Computed values

DFT (PBEsol) predicts that a (0 1 0)-oriented KCaBrI2 surface (P2_1/m) (film thickness 6.9 Å) has an ionization potential of 6.06 eV.
hybrid DFT (HSE06) gives the (010) surface of RbAu2PSe4 (I222) (12.0 Å film) an ionization potential of 5.86 eV.
hybrid DFT (HSE06) predicts that the (11-20) surface of Ca2NCl (calcium nitride chloride) (P6_3/mmc) (film thickness 9.0 Å) has an ionization potential of 3.80 eV.
r2SCAN+SOC predicts that the (001) surface of BiInS3 (Pnma) (6.5 Å film) has an ionization potential of 6.20 eV.
hybrid DFT (HSE06) predicts that a (0 0 1)-oriented MgY2F8 surface (C2/m) (film thickness 8.6 Å) has an ionization potential of 9.52 eV.
DFT (PBEsol) predicts that a sheet of WMo4S4Se6 (remark: doubtful) has an ionization potential of 5.66 eV.
LAK gives a two-dimensional (2D) nanosheet of LaOAt an ionization potential of 6.12 eV.
Experiment gives Cs2AgBiCl6 (Fm-3m) an ionisation energy of 6 eV (film, UPS). DFT (r2SCAN) gives the (1 0 0) surface of Cs2AgBiCl6 (cesium silver bismuth chloride) (I4/m) (film thickness 7.5 Å) an ionization potential of 6.38 eV.
DFT (LDA) predicts that the (001) surface of RbAgS3 (C2/c) (3.5 Å film) has an ionization potential of 4.64 eV.
DFT (r2SCAN) predicts that a (0 1 0)-oriented CuBSSe surface (Cc) (film thickness 3.6 Å) has an ionization potential of 5.70 eV.
HISS predicts that a slab cut parallel to the (111) plane of Rb2ZrBr6 (≈12-Å-thick layer with the outermost Rb substituted by K, indices in the ordered crystal's lattice basis) has an ionization potential of 7.68 eV.
hybrid DFT (HSE06) gives the (010) surface of Rb2Cd2OSe2 (C2/m) (6.4 Å film) an ionization potential of 5.01 eV.